With DFT (PBE), we obtain for rock-salt LaTe (space group Fm-3m) a volume of 34.4 Å³ per atom. As measured, it has a volume of 33.11 Å³/atom (diffraction).
Calculations on B2 cobalt aluminide (uniaxial strain ε = +2.25% along [110]) with EAM (force field) yield a volume of 11.1 Å³ per atom.
With PBEsol+D3, we obtain for zincblende zinc sulphide (+1% biaxial strain parallel to (001)) a volume of 19.2 Å³ per atom. As measured, unstrained ZnS (F-43m) has a volume of 19.84 Å³/atom (diffraction).
With DFT (r2SCAN), we obtain for TaN (space group P63mc) a volume of 12.9 Å³ per atom. In experiments on TaN (P6/mmm), the volume is 11.28 Å³/atom (diffraction).